r2SCAN+D3(BJ) predicts that a substitutional Bi impurity at the Zn site in tetragonal Br2 Zn1 [P4₂/nmc, tetragonal] (site fraction 1/8) has a cell length a of 3.872 Å, a lattice parameter c of 12.00 Å, a doped-site bond distance d_avg, averaged over the 4 nearest neighbours of 2.925 Å and a relative change in volume per atom of 5.492 %.
PBEsol predicts that a (100) film of K2PdS2 (about 9 Å thick) has a cell length a of 7.009 Å, a length of lattice vector b of 9.334 Å, an average nearest-neighbour interatomic distance of 2.586 Å and a thickness excluding van der Waals radii of 7.635 Å.
r2SCAN gives a substitutional Ga impurity at the Ge site in cubic Ge6 Ni7 Zr4 [Im3̄m, cubic] (site fraction 1/12) a cell length a of 7.896 Å, a doped-site bond distance d_avg, averaged over the 5 nearest neighbours of 2.479 Å and a relative change in volume per atom of 0.035 %.
r2SCAN predicts that Ta substituting for Fe (12-fold site) in Fe3Al2Si3 [P-1] (1 in 12) (remark: doubtful) has a cell length a of 4.657 Å, a length of lattice vector b of 6.349 Å, a lattice parameter c of 7.538 Å, a doped-site bond distance d_avg, averaged over the 12 nearest neighbours of 2.655 Å and a relative change in volume per atom of 4.576 %.
PBEsol gives trigonal Co3 Fe1 Ni8 [P3̄1m, trigonal] a cell length a of 4.250 Å, a lattice parameter c of 8.021 Å, a ρ of 9.295 g/cm^3, an average nearest-neighbour interatomic distance of 2.448 Å and a minimum nearest-neighbour distance of 2.445 Å.
HSE06 gives K3InBr4 [I4/mmm] a cell length a of 6.667 Å and a lattice parameter c of 13.37 Å.
PBEsol gives tetragonal Ba2 N4 Ti1 Zr1 [P4mm, tetragonal] a cell length a of 4.032 Å and a lattice parameter c of 8.205 Å.
PBEsol gives Cu substituting for Mn in Mn2Co4AlGe [R-3m] (1 in 8) a cell length a of 3.984 Å, a lattice parameter c of 19.52 Å, a doped-site bond distance d_avg, averaged over the 8 nearest neighbours of 2.456 Å and a relative change in volume per atom of -0.208 %.
r2SCAN gives orthorhombic As1 Hg1 S3 Tl1 [Cmce, orthorhombic] a cell length a of 8.270 Å, a length of lattice vector b of 9.212 Å and a lattice parameter c of 16.50 Å. When it is measured, a = 8.123, b = 9.135, c = 16.188 Å (diffraction, on the paper's own axes).
r2SCAN gives a substitutional Mg impurity at the Ir site in A15 Cr₃Ir (12.5% Mg substitution) a cell length a of 4.619 Å, a doped-site bond distance d_avg, averaged over the 12 nearest neighbours of 2.614 Å and a relative change in volume per atom of 0.473 %.
r2SCAN predicts that monoclinic Ag7 Cu2 [C2/m, monoclinic] has a cell length a of 4.101 Å, a length of lattice vector b of 4.101 Å and a lattice parameter c of 17.26 Å.
r2SCAN gives Mo substituting for Sb in ZrSbSe [C2/m] (1 in 10) a cell length a of 6.720 Å, a length of lattice vector b of 13.48 Å, a lattice parameter c of 3.673 Å, a doped-site bond distance d_avg, averaged over the 6 nearest neighbours of 2.884 Å and a relative change in volume per atom of -1.530 %.
r2SCAN gives a substitutional Sn impurity at the Mg site in tetragonal Mg1 Mn1 P1 [P4/nmm, tetragonal] (site fraction 1/8) a cell length a of 3.777 Å, a lattice parameter c of 6.377 Å, a doped-site bond distance d_avg, averaged over the 9 nearest neighbours of 2.862 Å and a relative change in volume per atom of 4.471 %.
r2SCAN gives a substitutional O impurity at the N site (site 1 of 5) in trigonal Mo1 N5 Ta1 W3 [P3m1, trigonal] (site fraction 1/20) a cell length a of 2.878 Å, a lattice parameter c of 14.49 Å, a doped-site bond distance d_avg, averaged over the 6 nearest neighbours of 2.312 Å and a relative change in volume per atom of 0.897 %.
r2SCAN+D3(BJ) predicts that a substitutional Sn impurity at the Nb site (site 1 of 3) in 4H-NbSe₂ [P6̄m2, hexagonal] (site fraction 1/16) has a cell length a of 3.484 Å, a lattice parameter c of 25.44 Å, a doped-site bond distance d_avg, averaged over the 6 nearest neighbours of 2.721 Å and a relative change in volume per atom of 1.764 %.
r2SCAN gives a substitutional Al impurity at the Zn site (11-fold site) in orthorhombic Au1 Ir2 Zn4 [Cmmm, orthorhombic] (site fraction 1/16) a cell length a of 5.895 Å, a length of lattice vector b of 8.558 Å, a lattice parameter c of 4.261 Å, a doped-site bond distance d_avg, averaged over the 11 nearest neighbours of 2.765 Å and a relative change in volume per atom of 0.104 %.
r2SCAN gives a substitutional Sb impurity at the Zn site (site 1 of 5) in monoclinic Mg1 S1 Se5 Zn5 [Cm, monoclinic] (site fraction 1/15) a cell length a of 17.57 Å, a length of lattice vector b of 4.016 Å, a lattice parameter c of 8.153 Å, a doped-site bond distance d_avg, averaged over the 4 nearest neighbours of 2.866 Å and a relative change in volume per atom of 2.495 %.
r2SCAN predicts that a substitutional Zn impurity at the Al site in monoclinic Al1 O8 Sc1 Ta2 [P2/m, monoclinic] (site fraction 1/4) has a cell length a of 4.666 Å, a length of lattice vector b of 3.074 Å, a lattice parameter c of 9.389 Å, a doped-site bond distance d_avg, averaged over the 6 nearest neighbours of 2.100 Å and a relative change in volume per atom of 1.319 %.
r2SCAN predicts that a substitutional Ru impurity at the Sn site in kesterite Cu₂ZnSnS₄ (site fraction 1/4) has a cell length a of 5.372 Å, a lattice parameter c of 10.74 Å, a doped-site bond distance d_avg, averaged over the 4 nearest neighbours of 2.261 Å and a relative change in volume per atom of -2.295 %.
PBEsol gives Ru3Rh2Co5 [P3m1] (remark: doubtful) a cell length a of 2.614 Å and a lattice parameter c of 20.34 Å.
r2SCAN predicts that a substitutional Al impurity at the Mn site in tetragonal As1 Ba1 Mn2 P1 [I4mm, tetragonal] (site fraction 1/10) has a cell length a of 4.167 Å, a lattice parameter c of 13.24 Å, a doped-site bond distance d_avg, averaged over the 4 nearest neighbours of 2.467 Å and a relative change in volume per atom of 15.99 %.
r2SCAN predicts that antiperovskite Sc3InN [Pm-3m] has a cell length a of 4.463 Å. When Sc3InN (Pm-3m) is measured, a = 4.45 Å (powder).
r2SCAN gives Sr2Au4Al3Ge [P-4m2] a cell length a of 4.511 Å and a lattice parameter c of 10.46 Å.
r2SCAN gives a substitutional Si impurity at the Al site (site 1 of 4) in hexagonal Ag5 Al7 Cu2 [P6̄m2, hexagonal] (3.57% Si substitution) a cell length a of 2.886 Å, a lattice parameter c of 30.19 Å, a doped-site bond distance d_avg, averaged over the 12 nearest neighbours of 2.782 Å and a relative change in volume per atom of -0.042 %.
r2SCAN gives a substitutional Be impurity at the Zn site in ilmenite-type ZnGeO₃ (site fraction 1/8) a cell length a of 4.934 Å, a lattice parameter c of 13.93 Å, a doped-site bond distance d_avg, averaged over the 3 nearest neighbours of 1.616 Å and a relative change in volume per atom of -0.703 %.
HSE06 gives orthorhombic Fr4 Hf1 Te4 [Fmm2, orthorhombic] a cell length a of 11.19 Å, a length of lattice vector b of 11.19 Å, a lattice parameter c of 15.59 Å, a ρ of 5.382 g/cm^3, an average nearest-neighbour interatomic distance of 3.282 Å and a mean bond length at the Hf site for 4-fold coordination of 2.723 Å.
r2SCAN gives orthorhombic Ca2 O4 Pt1 [Pbam, orthorhombic] a cell length a of 5.756 Å, a length of lattice vector b of 9.505 Å, a lattice parameter c of 3.237 Å, a ρ of 6.361 g/cm^3, an average nearest-neighbour interatomic distance of 2.126 Å and a mean bond length at the Pt site for 6-fold coordination of 2.066 Å.
r2SCAN predicts that monoclinic Ge3 Pd1 Sc3 [C2/m, monoclinic] has a cell length a of 10.20 Å, a length of lattice vector b of 4.088 Å, a lattice parameter c of 13.14 Å, a ρ of 5.907 g/cm^3, an average nearest-neighbour interatomic distance of 2.632 Å and a conventional unit-cell parameter β of 109.5 °.
r2SCAN gives a substitutional As impurity at the Al site in cubic Al1 Cu2 Ti1 [Fm3̄m, cubic] (site fraction 1/8) a cell length a of 5.988 Å, a doped-site bond distance d_avg, averaged over the 8 nearest neighbours of 2.669 Å and a relative change in volume per atom of 0.382 %.
r2SCAN gives rhombohedral Al3 Co1 Ni2 Ru2 [R3m, rhombohedral] a cell length a of 4.122 Å and a lattice parameter c of 20.21 Å.
r2SCAN gives a substitutional Ge impurity at the Ta site in beta-Ta₂N (5.56% Ge substitution) a cell length a of 5.296 Å, a lattice parameter c of 4.937 Å, a doped-site bond distance d_avg, averaged over the 3 nearest neighbours of 2.427 Å and a relative change in volume per atom of 0.473 %.
HSE06 predicts that a substitutional Sc impurity at the Ta site in orthorhombic LaTaO₄ (site fraction 1/4) has a cell length a of 3.931 Å, a length of lattice vector b of 14.51 Å, a lattice parameter c of 5.775 Å, a doped-site bond distance d_avg, averaged over the 6 nearest neighbours of 2.100 Å and a relative change in volume per atom of 0.206 %.